First-principles data

[SOGGA] NiIrCu6 (P4/mmm): density of states N(E) averaged over approximately E_F ± 0.2 eV = 0.742 states/eV per atom
[HSE12] Mg3Zn4Se7 (R3m): m_e* = 0.17 m0
[DFT (PBEsol)] ordered AgTlS1.5Te0.25Se0.25 (P1), +3.6% strain applied along the [001] axis: strain energy per atom = 4.202 meV atom⁻¹, σ_uniaxial (tensile > 0) = 1.447 GPa
[SCAN] LaIrPdSb2 (P4/nmm): density of states N(E) averaged over approximately E_F ± 0.2 eV = 0.402 states/eV per atom
[hybrid DFT (HSE06)] rock-salt CaO (Fm-3m), -2.4% uniaxial strain along [110]: volume = 14 Å³ per atom; vs experiment: unstrained CaO (Fm-3m): volume 13.91 Å³/atom (diffraction)
[AM05] Ag3CuS2 (I41/a) (remark: doubtful: the result may have an error that comes from the set-up or the analysis): m_e* = 0.81 m0
[DFT (PBEsol)] Cu3Co4Si (I4/mmm): density of states N(E) averaged over approximately E_F ± 0.2 eV = 1.093 states/eV per atom, electron spin polarization in an energy window around E_F = -67.15 %, highest spin moment of any atom = 0.801 μB, magnetocrystalline anisotropy K per atom (K > 0 for an easy axis) = 0.003 meV atom⁻¹, MCA energy density (+ easy axis, − easy plane) = 0.040 MJ/m³, orbital contribution to the magnetic moment of the most magnetic element = 0.045 μB
[hybrid DFT (HSE06)] LiNbFeSn (F-43m): volume = 14 Å³ per atom
[MACE-MPA-0 (machine-learned potential)] K3TaSeTe3 (R3m), +0.5% strain applied along the [0001] axis: strain energy per atom = 0.071 meV atom⁻¹, σ_uniaxial (tensile > 0) = 0.113 GPa
[HSE06+D3(BJ)] W3S2Se2Te2 (P3m1): calculated lowest direct bandgap = 0.599 eV
[DFT (r2SCAN)] L10 AuCu, +0.8% strain applied along the [110] axis: volume = 15 Å³ per atom; vs experiment: unstrained AuCu (P4/mmm): volume 14.39 Å³/atom (diffraction)
[DFT (LDA)] Pt2Si (P-62m), applied [1-100]–[0001] shear of +2.25%: density of states N(E) averaged over approximately E_F ± 0.2 eV = 0.213 states/eV per atom
[DFT (r2SCAN)] rutile NbO2: density of states N(E) averaged over approximately E_F ± 0.2 eV = 0.469 states/eV per atom, G_VRH = 103.6 GPa, Young's modulus (Voigt–Reuss–Hill average) = 274.1 GPa, ΔE (vs. I41/a phase) = 47.31 meV atom⁻¹, Voigt-Reuss-Hill Poisson ratio ν_VRH = 0.323, longitudinal sound velocity v_l (polycrystalline) = 8.219 km s⁻¹; vs experiment: NbO2 (tetragonal, I41/a): shear modulus 97.19 GPa (296 K, Hill average from single-crystal constants, ultrasonic pulse), Poisson's ratio 0.319 (296 K, Hill average from single-crystal constants, ultrasonic pulse), longitudinal speed of sound 7.832 km/s (296 K, Hill average from single-crystal constants, ultrasonic pulse)
[hybrid DFT (HSE06)] K2SnSeTe (P21/m): calculated bandgap = 1.3 eV
[DFT (PBEsol)] SrCaLa2Ag2S6 (Pm) (remark: doubtful): m_h* (harmonic average over directions) = 1.057 m0
[PET-OMat-S (machine-learned potential)] Zr2TiCo3Cu6 (Fmmm), +1.6% biaxial strain parallel to (001): volume = 13 Å³ per atom
[evGW0@PBEsol] Ga3Al4P6As (R3m): calculated bandgap = 1.7 eV
[hybrid DFT (HSE06)] CaHfCl6 (R-3): calculated lowest direct bandgap = 5.568 eV, G_VRH = 11.28 GPa, Young's modulus (Voigt–Reuss–Hill average) = 26.37 GPa, C11 = 25.08 GPa, C12 = 0.04 GPa, C13 = 10.74 GPa
[PBEsol+DMFT] Pb2HfNbO6 (P4/mmm), P4/mmm ordered phase, 33% dissimilar pairs: max. long-lived d moment (PM state) = 0.390 μB, maximum equal-time d-shell moment = 1.483 μB, mass enhancement factor = 1.365
[DFT (r2SCAN)] KVS2O8 (C2/m): highest spin moment of any atom = 1.859 μB
[WC] HgIn7 (Fm-3m): density of states N(E) averaged over approximately E_F ± 0.2 eV = 0.400 states/eV per atom
[HISS] C22H14 (P-1), at 0.5 gigapascals: calculated lowest direct bandgap = 1.262 eV; vs experiment: C22H14 (P-1) at ambient pressure: optical gap 1.84 eV (single crystal, 20 K, transmission EELS)
[DFT (PBEsol)] ScGa2BN4 (R3m): volume = 11 Å³ per atom
[LDA+SOC] CaCd2SSe2 (Imm2) (remark: doubtful: it includes the strain energy of another functional's geometry): formation energy per atom = -1.0 eV per atom